Computed values

We ran r2SCAN on Cs2Co3HfF12 (cesium cobalt hafnium fluoride) in R-3m and found that its maximum local spin moment is 2.760 μB.
When PdMnBO4 in Pnma is calculated with PBE+U, the maximum local spin moment is 4.140 μB.
When Ba2TiMnO6 (barium titanium manganese oxide) in P4/mmm is calculated with HSE06 (remark: not the ground state), the maximum local spin moment is 2.679 μB.
We ran LDA on a 2D form of CoC2N2S2 (biaxial strain ε∥ = +1%) and found that its maximum local spin moment is 0.711 μB, its ΔE vs. the undeformed cell is 1.282 meV per atom and its mean in-plane 2D stress (positive = tensile) is 0.921 N/m.
We ran PBE on Cr3CAs in Cmcm and found that its maximum local spin moment is 1.220 μB.
We ran PBE on GdYN2 (gadolinium yttrium nitride) in P-6m2 and found that its maximum local spin moment is 6.994 μB.
When Cd2MnO4 in Fmmm is calculated with PBEsol, the maximum local spin moment is 2.505 μB.
When Mn6AgGe4 in R-3m is calculated with PBE, the maximum local spin moment is 2.460 μB.
When Sr2NbRuO6 (strontium niobium ruthenium oxide) in I4/m is calculated with PBEsol, the maximum local spin moment is 0.744 μB.
We ran revPBE on cadmium chromium selenide spinel and found that its maximum local spin moment is 2.830 μB.
We ran PBE+U on Cs3FeF5 (cesium iron fluoride) in P4/mbm and found that its maximum local spin moment is 3.770 μB.
We ran PBE+U on CdCoV2O7 in Ima2 and found that its maximum local spin moment is 2.730 μB.
We ran PBE on La2FeAlO6 (lanthanum iron aluminum oxide) in Fm-3m and found that its maximum local spin moment is 3.949 μB.
When VNbO4 (vanadium niobium oxide) in I4_1md is calculated with MS2, the maximum local spin moment is 1.771 μB.
We ran PBEsol on intermetallic IrMn in P4/mmm (+3% strain along [110], no Poisson relaxation) (remark: doubtful) and found that its maximum local spin moment is 1.193 μB.
As measured, NiI2 (C2/m) has an ordered moment of 1.6 μB (for Ni, 4.2 K). We ran r2SCAN on nickel iodide (NiI2) in C2/m and found that its maximum local spin moment is 1.411 μB.
As measured, ScFe6Ge6 (P6/mmm) has an ordered moment of 1.52 μB (for Fe, 2 K, powder neutron diffraction). We ran PBE on ScFe6Ge6 (scandium iron germanide) in P6/mmm and found that its maximum local spin moment is 1.850 μB.
In experiments on unstrained FePS3 (monoclinic layered, C2/m), the ordered moment is 4.52 μB (single crystal, for Fe, 2 K, single-crystal neutron diffraction). When FePS3 in C2/m (+0.75% biaxial strain in the (001) plane) is calculated with LDA, the maximum local spin moment is 3.504 μB.
We ran r2SCAN on Na2CoNiF6 (sodium cobalt nickel fluoride) in C2 and found that its maximum local spin moment is 2.770 μB.
We ran PBE on Mn4HgO8 (manganese mercury oxide) in C2/m and found that its maximum local spin moment is 2.715 μB.
When MnGeO3 (R-3) is measured, the ordered moment is 4.6 μB (for Mn, at 4.2 K, by neutron diffraction, on a powder). When ilmenite-type MnGeO3 in R-3 is calculated with PBE, the maximum local spin moment is 4.796 μB.
When MnGeS2 in C2/m is calculated with PBE, the maximum local spin moment is 4.197 μB.
When Cr4OS3I4 in Pmm2 is calculated with LDA, the maximum local spin moment is 2.861 μB.
We ran r2SCAN on Cu4FeF7 (copper iron fluoride) in F-43m and found that its maximum local spin moment is 4.120 μB.